First-principles data

According to SevenNet-l3i5 (machine-learned potential), trigonal lanthanum lutetium oxide (LaLuO$_{3}$) [P3m1] has a volume of 14.7 Å³/atom. At the r2SCAN level, InGa5P3As3 [P3m1] (at 4.5 GPa) shows a volume of 21.4 Å³/atom. According to PBEsol, rutile nickel difluoride [P4$_{2}$/mnm] has a volume of 10.9 Å³/atom. When NiF2 (P42/mnm) is measured, the volume is 11.11 Å³/atom (diffraction). At the PET-OMAD-S (machine-learned potential) level, cubic LaAlO3 [Pm-3m] (+0.75% biaxial strain in the (001) plane) shows a volume of 11.0 Å³/atom. In the lab, unstrained LaAlO3 (Pm-3m) shows a volume of 11.11 Å³/atom (diffraction).